First-principles data

Calculations on the molybdenum nitride MoN2 in P-6m2, no. 187 with DFT (r2SCAN) yield an incompressibility of 349 GPa. As measured, MoN2 (3-layer polytype, R3m) has a bulk modulus of 77 GPa (powder, 300 K, synchrotron XRD in diamond-anvil cell).